| Compound | Symmetry | Case | Functional | Result | measured |
|---|---|---|---|---|---|
| SnRuNiMn | F-43m | - | DFT-r2SCAN | magnetic moment 1.25 μB/atom | SnRuNiMn (alloy, L2_1-type with Ni/Ru disorder on 4c/4d, Fm-3m): saturation moment per atom = 0.4425 μB (3 K, SQUID magnetisation) |
| Ni2LaSi | R-3m | - | DFT-PBE | density 6.69 g/cm³; cohesive energy 5.23 eV/atom; states at Fermi level 0.66 per eV per atom | - |
| Ag3CrZr2 | Cm | - | DFT-PBE | largest atomic moment 3.61 μB; magnetisation 0.00 T; size of the spin polarisation at Fermi level 0.0 %; lead of parallel spins over the best other order -386 meV per magnetic atom | - |
| MnFe2O4 (manganese ferrite) | I2_12_12_1 | - | r2SCAN+U | largest atomic moment 4.19 μB; magnetisation 0.00 T; lead of parallel spins over the best other order -193 meV per magnetic atom | MnFe2O4 (spinel, Fd-3m): ordered moment = 4.6 μB (for Mn, 4.2 K, tetrahedral A-site average, about 81% Mn, rest Fe, neutron diffraction), saturation magnetisation = 0.513 T |
| NaCsSe | P4/nmm | - | DFT-PBE | bulk modulus 17 GPa | - |
| Cs2ZrF6 (cesium hexafluorozirconate) | P-3m1 | - | DFT-PBE | formation energy -3.42 eV/atom | - |
| MgAl2S4 (magnesium thioaluminate) | Imma | - | DD-RSH-CAM | computed excess of the least direct gap over the band gap by DD-RSH-CAM 0.00 eV | - |
| CaBeC2O6 | C2 | gap: HSE06 | the Bethe-Salpeter equation (on r2SCAN's bands) | binding energy of the lowest singlet exciton by the Bethe-Salpeter equation 3.109 eV; height of the first bright exciton above the lowest singlet 1555 meV; height of the lowest singlet exciton above the lowest triplet 333.1 meV | - |